Computed values

Al<sub>4</sub>CoNb<sub>2</sub> (Cm), collinear AFM, moments changing sign from one (010) plane to the next | PBEsol | average volume per atom: 15.1 Å^3/atom
Mg2ZnSb2 (P3m1) | PBEsol | average volume per atom: 24.3 Å^3/atom
AuInPd (I4mm), -1.5% [001] uniaxial strain | PET-OMAD-S (machine-learned potential) | average volume per atom: 17.2 Å^3/atom
CS2 (Pa-3) | rVV10 | average volume per atom: 15.8 Å^3/atom
AsBiHf<sub>2</sub> (R-3m) | PBEsol | average volume per atom: 22.1 Å^3/atom
Ca<sub>3</sub>Cl<sub>2</sub>Cu<sub>2</sub>O<sub>4</sub> (I4/mmm), +2% equibiaxial strain in (100) | r2SCAN | average volume per atom: 14.8 Å^3/atom
BeHg2ZnTe4 (R3m) | MACE-MPA-0 (machine-learned potential) | average volume per atom: 31.4 Å^3/atom
HfMg<sub>3</sub>Zr<sub>2</sub> (I4/mmm), -2% equibiaxial strain in (110) | PBEsol | average volume per atom: 20.9 Å^3/atom
CsHgSe<sub>3</sub>Y (Cmcm), +0.75% [010] uniaxial strain | PET-OMAD-S+D3(BJ) (machine-learned potential) | average volume per atom: 28.4 Å^3/atom [experiment: unstrained CsHgSe3Y (Cmcm): volume = 30.65 Å³/atom (153 K, diffraction)]
Ga<sub>2</sub>Te<sub>5</sub> (I4/m) | r2SCAN | average volume per atom: 32.7 Å^3/atom
InNbS<sub>3</sub> (P2<sub>1</sub>/m) | r²SCAN+D3(BJ) | average volume per atom: 19.6 Å^3/atom
C4H7I2NS2 (Cc), +0.8% uniaxial strain along [010] | PBEsol | average volume per atom: 15.5 Å^3/atom [experiment: unstrained C4H7I2NS2 (Cc): volume = 15.58 Å³/atom (293 K, diffraction)]